Crystal & Space group & Case & Theory & Remark & Result & observed \\
\hline
alpha-B6O & - & - & HSEsol & - & isotropic shear modulus 223 GPa; isotropic Young's modulus 513 GPa; isotropic Poisson's ratio 0.151; elastic constant C11 633 GPa; elastic constant C12 137 GPa; elastic constant C13 52.3 GPa & shear modulus = 204 GPa (isotropic average), Young's modulus = 470 GPa (ceramic, 298 K, with <1% boron, extrapolated to zero porosity) \\
cubic ZrO2 & - & - & optB86b-vdW & - & calculated band gap 3.4 eV & band gap = 5.8 eV (cubic fluorite, indirect) \\
PbVO3Cl & Pnma & - & HSE06, corrected for spin-orbit coupling & - & calculated band gap 3.4 eV & band gap = 2.25 eV (powder, diffuse reflectance) \\
β-CdP2 & P4_32_12 & - & r²SCAN & - & volume 23 Å³/atom & volume = 23.04 Å³/atom (diffraction) \\
rock-salt HfN & Fm-3m & - & r2SCAN0 & - & Debye temperature 520 K & Debye temperature = 421 K (calorimetric) \\
rock-salt CoO & Fm-3m & - & vdW-DF-cx & - & volume 9 Å³/atom & volume = 9.65 Å³/atom (diffraction) \\
Fe2MnGa & Fm-3m & - & vdW-DF2 & - & formation energy 0.0 eV/atom & - \\
A15 V3Ga & - & - & optB86b-vdW & - & spin moment of V 0.00 μB & - \\
chalcopyrite CdGeP2 & - & - & HSE06 & - & calculated least direct gap 1.68 eV & band gap = 1.8 eV (chalcopyrite, 298 K) \\
CrF2 & P2_1/c & - & BLYP & - & formation energy -2.4 eV/atom & formation enthalpy = -181 kcal/mol (single crystal, 298 K) \\
α-BeH2 & Ibam & - & HSE06 & - & calculated band gap 6.6 eV & - \\
Li3NiCoMnO6 & C2 & - & PBE+U & - & highest phonon at Γ with LO-TO splitting 641 cm⁻¹ & - \\
orthoferrite TbFeO3 & - & - & BLYP & - & static dielectric constant 66 & static permittivity = 21.7 (orthorhombic perovskite, single crystal, along c, 300 K, infrared reflectivity fit) \\
LaTi2Al20 & Fd-3m & - & MS2 & - & lattice constant a 14.646 Å & a = 14.771 Å (298 K, diffraction) \\
AuSe & C2/m & - & optB86b-vdW & - & volume 23 Å³/atom & volume = 23.02 Å³/atom (diffraction) \\
MgO & Fm-3m & on the r2SCAN structure & HSE06 & on the structure from r²SCAN, of the electrons alone, at long wavelengths & refractive index 1.72; birefringence 0.000 & refractive index = 1.71 (infrared, 1-5 um) \\
La4FeSb2Se10 & Pbcm & - & HSEsol & - & spin moment of Fe 3.37 μB & - \\
grossular (Ca3Al2Si3O12) & - & - & B3LYP & - & calculated least direct gap 7.28 eV & - \\
K2Ca(CO3)2 & R-3m & - & vdW-DF2 & - & formation energy -2.2 eV/atom & - \\
Cs2ZnSn3Se8 & P2_12_12_1 & geometry from r2SCAN plus rVV10 nonlocal correlation & G0W0 and the Wannier-Mott model, for the lowest exciton, which may be dark or indirect & with the binding by the Wannier–Mott model & calculated optical gap 2.38 eV & band gap = 2.12 eV (orthorhombic) \\
rock-salt RbBr & - & - & r2SCAN+D3 & - & formation energy -2.0 eV/atom & formation enthalpy = -389.1 kJ/mol (B1, 298 K) \\
pyrite FeS2 & Pa-3 & - & PBE0 & - & lattice constant a 5.424 Å & a = 5.417 Å (cubic, powder, 301 K, X-ray diffraction) \\
hexagonal Pd2Si & - & - & LDA & - & lattice constant a 6.408 Å; lattice constant c 3.431 Å & a = 6.496 Å (Fe2P type (C22), Pd-rich limit) \\
delta-AlO(OH) & Pmn2_1 & - & vdW-DF-cx & - & lattice constant a 2.847 Å; lattice constant b 4.219 Å; lattice constant c 4.725 Å & a = 2.83 Å (single crystal, 295 K, single-crystal X-ray diffraction, on the paper's own axes) \\